Experimentally, Ca (Fm-3m) has a volume of 43.93 Å³/atom (298 K, diffraction). We ran MEAM (force field) on fcc calcium and found that its volume is 43.4 Å³ per atom.

Experiment gives unstrained HfN (Fm-3m) a volume of 11.53 Å³/atom (diffraction). We ran DFT-PBE on rock salt hafnium mononitride (biaxial ε_∥ = -3.6%, (110) plane) and found that its volume is 11.1 Å³ per atom.

When trigonal InGa2P2As in P3m1, trigonal is calculated with DFT (r2SCAN), the volume is 22.9 Å³ per atom.

When vacancy-ordered double perovskite cesium hexaiodotellurate (under an applied pressure of 1.5 GPa) is calculated with MACE-MPA-0 (machine-learned potential), the volume is 43.8 Å³ per atom.

Experimentally, Li (P63/mmc) has a volume of 21.34 Å³/atom (78 K, diffraction). We ran DFT-PBEsol on hcp metallic lithium in P6_3/mmc, hexagonal and found that its volume is 20.2 Å³ per atom.

Measurements on PbTe (Fm-3m) find a volume of 33.36 Å³/atom (120 K, diffraction). When rock salt lead(II) telluride in Fm-3m, cubic is calculated with PET-OMat-S (machine-learned potential), the volume is 35.5 Å³ per atom.

When tetragonal CuWAl6 in P4/mmm, tetragonal is calculated with SevenNet-l3i5 (machine-learned potential), the volume is 14.7 Å³ per atom.

Experiment gives unstrained Na2O (Fm-3m) a volume of 14.25 Å³/atom (diffraction). We ran DFT-PBEsol on antifluorite disodium oxide (-2% axial strain in the [001] direction) and found that its volume is 14.0 Å³ per atom.